Experiment gives unstrained Ba2LaRuO6 (P-1) an ordered moment of 1.96 μB (powder, for Ru, neutron diffraction). Calculations on Ba2LaRuO6 in R-3 (+1% uniaxial strain along [0001]) with MGGAC yield a maximum spin magnetic moment on a single atom of 2.242 Bohr magnetons.
Calculations on MnAsS4 in C2/m (120° spin spiral) with DFT-LDA yield a maximum spin magnetic moment on a single atom of 2.149 Bohr magnetons and an energy relative to the solution from a ferromagnetic initial guess of 48.04 meV per Mn atom.
Calculations on Li2RuO3 in Immm with hybrid DFT (HSE06) yield a maximum spin magnetic moment on a single atom of 1.498 Bohr magnetons.
As measured, unstrained NiWO4 (P2/c) has an ordered moment of 2.25 μB (single crystal, for Ni, single-crystal neutron diffraction). With B1WC, we obtain for wolframite NiWO4 ([010] axis strained uniaxially by +4.5%) a maximum spin magnetic moment on a single atom of 1.693 Bohr magnetons.
Calculations on stannite-type CuMn2InSe4 ([110] axis strained uniaxially by -1%) with DFT (PBEsol) yield a maximum spin magnetic moment on a single atom of 3.994 Bohr magnetons, a strain energy per atom of 0.350 meV/atom and a uniaxial stress (tension positive) of -0.475 GPa.
Calculations on LiFeF6 in R-3 with vdW-DF-cx yield a maximum spin magnetic moment on a single atom of 2.298 Bohr magnetons.
Calculations on NaFeBi2O6 in R3 with hybrid DFT (HSE06) yield a maximum spin magnetic moment on a single atom of 4.189 Bohr magnetons.
Calculations on Hf2MnSe3S3 in Cm with r2SCAN+rVV10 yield a maximum spin magnetic moment on a single atom of 3.390 Bohr magnetons.